First-principles data

Calculations on PtIrW$_{2}$ in Pmm2 (-0.75% biaxial strain parallel to (100)) with PET-MAD-S 1.6 (machine-learned potential) yield an energy relative to the unstrained cell of 3.016 meV/atom and a mean in-plane stress, positive in tension of -4.403 GPa.
Calculations on MgGeN2 in R-3m (+2% biaxial strain in the (0001) plane) with GW (G0W0@PBE) yield a calculated band gap of 3.3 eV. In the lab, MgGeN2 (Pna21) shows a band gap of 4.28 eV (film, optical transmittance).
Calculations on Si$_{3}$As$_{4}$ in P31c with PET-OMat-S (machine-learned potential) yield a volume of 24 Å³ per atom.
Calculations on FeCoPdNi in Pmmm with BLYP yield a net magnetic moment of 1.4 μB per atom. Experimentally, Fe0.25Co0.25Ni0.25Pd0.25 (alloy, Fm-3m) has a saturation moment per atom of 1.458 μB (50 K, isothermal magnetization curve).
With DFT (PBE), we obtain for Sn4Ge3Si5 in Cm (at 8 GPa) a volume of 25 Å³ per atom.
With DFT (PBEsol), we obtain for ordered Hf$_{0.5}$Ti$_{0.5}$O$_{2}$ in I-4m2 (-2.4% biaxial strain parallel to (001)) a lowest optical phonon at the zone centre (negative if imaginary) of 98.18 cm⁻¹, a mean electronic relative permittivity of 5.340, a long-wavelength refractive index (mean over directions) of 2.311 and a birefringence (extraordinary less ordinary index) of -0.144. Measurements on Hf0.5Ti0.5O2 (orthorhombic, Pbcn) find a refractive index of 2.2 (film, at 550 nm, annealed, XPS Hf:Ti 0.38:0.62).
With HSE06@PBE, we obtain for TaRb$_{3}$O$_{8}$ in I-42m a calculated smallest direct gap of 6.056 eV.
With rVV10, we obtain for MoSnTe4 in P3m1 a density of states within about 0.2 eV of the Fermi level of 0.777 states/eV per atom.
Calculations on WVS2Te2 in P3m1 (constrained to the WMoS2Te2 lattice) with rVV10 yield a density of states at the Fermi level of 0.288 states/eV per atom, a spin polarisation near the Fermi level of -71.91 % and a largest spin moment on one atom of 0.666 μB.
Calculations on Cu2ReMoO6 in R-3 with DFT (PBE) yield a density of 7.806 g/cm³, a mean distance to the nearest neighbour of 1.972 Å, a lattice constant a of 5.137 Å, a lattice constant c of 14.11 Å and a mean distance from the Cu site to its 3 nearest neighbours of 1.986 Å.
Calculations on SnPbSr$_{2}$O$_{6}$ in P4/mmm with SevenNet-l3i5 (machine-learned potential) yield an elastic constant C44 of 29.47 GPa, a Poisson's ratio (Hill average) of 0.308, a longitudinal speed of sound in a polycrystal of 5.327 km/s, a transverse speed of sound in a polycrystal of 2.806 km/s and an elastic Debye temperature of 379.8 K.
With MS2, we obtain for IrRu$_{5}$MoW in Amm2 (under +2.4% shear between [100] and [001]) a density of states within about 0.2 eV of the Fermi level of 0.787 states/eV per atom, an energy relative to the unstrained cell of 4.986 meV/atom and a shear stress of 4.774 GPa.
With DFT-LDA, we obtain for ordered Hg$_{0.25}$Zn$_{0.75}$S in P3m1 a hole mass (harmonic mean over directions) of 0.339 m_e.
With DFT (PBE), we obtain for Ga$_{2}$AlP$_{3}$O$_{12}$ in C2 (uniaxial strain ∥ [010]: +2%) a longest distance from P to its first shell of neighbours of 1.549 Å and a mean transverse strain of -0.372 %.
Calculations on InSc$_{2}$La$_{3}$N$_{6}$ in P3m1 with PET-OMat-S+D3(BJ) (machine-learned potential) (remark: without LO-TO splitting) yield a highest zone-center phonon frequency of 541 cm⁻¹.
With AM05, we obtain for indium monotelluride in Fm-3m (at 4 gigapascals) (remark: without LO-TO splitting) a highest zone-center phonon frequency of 110 cm⁻¹.
Calculations on magnesium fluoride in Pa-3 (at 10 gigapascals) with DFT (PBEsol) yield a mean electron effective mass of 0.50 electron masses.
Calculations on cubic germanium selenide with PET-OMat-S (machine-learned potential) yield a bulk modulus of 48 GPa. Experiment gives GeSe (Pnma) a bulk modulus of 37.9 GPa.
Calculations on Ba2PdO3 in Immm (+3% biaxial strain in the (001) plane) with r2SCAN meta-GGA yield a mean in-plane stress, positive in tension of 5.066 GPa.
With optB88-vdW, we obtain for MoW$_{2}$NbSe$_{8}$ in Imm2 (+0.75% biaxial strain parallel to (010)) (remark: doubtful) a density of states within about 0.4 eV of the Fermi level of 0.280 states/eV per atom.
With DFT (PBEsol), we obtain for Pb$_{3}$FeS$_{4}$ in Cmmm a density of states within about 0.2 eV of the Fermi level of 0.571 states/eV per atom, a spin polarisation near the Fermi level of -96.76 % and a largest spin moment on one atom of 3.288 μB.
With DFT (PBE), we obtain for HfZrGe2O8 in I-4 (+0.8% biaxial strain in the (001) plane) a volume of 11 Å³ per atom.
Calculations on ordered Si$_{0.5}$Ge$_{0.5}$ in P3m1 (+2% biaxial strain parallel to (0001)) with GFN1-xTB (tight binding) yield a volume of 24 Å³ per atom.
Calculations on Bi$_{3}$Ni$_{2}$ in P-3m1 with DFT (PBE) yield a volume of 23 Å³ per atom.
Calculations on SnHfS$_{4}$ in P3m1 with PET-OMat-S+D3(BJ) (machine-learned potential) yield a bulk modulus of 37 GPa.
Calculations on NiZrSi$_{4}$ in P2/c with MACE-MPA-0 (machine-learned potential) yield a volume of 15 Å³ per atom.
Calculations on strontium diazenide in I4/mmm with PBE+D3(BJ) yield a volume of 15 Å³ per atom.
Calculations on TiHfPbSrO$_{6}$ in Pm (at 6 gigapascals) with r2SCAN meta-GGA yield a volume of 13 Å³ per atom.
With DFT (PBEsol), we obtain for PbMgO$_{2}$ in P4/nmm a mean electron effective mass of 0.38 electron masses.
With HSE06@PBE, we obtain for a 2D slab of ordered W$_{0.75}$Mo$_{0.25}$S$_{1.75}$Te$_{0.25}$ (both in-plane lattice constants changed by -1.2%) (remark: doubtful) an ionization potential of 5.4 eV.
With DFT (PBE), we obtain for TaGe$_{2}$Sb in R3m (+2% biaxial strain parallel to (0001)) a density of states within about 0.2 eV of the Fermi level of 0.563 states/eV per atom, a mean Fermi velocity of 3.412 10⁵ m/s, an energy relative to the unstrained cell of 5.287 meV/atom and a mean in-plane stress, positive in tension of 2.003 GPa.
With DFT (PBE), we obtain for WVO$_{5}$ in Pmm2 a volume of 13 Å³ per atom.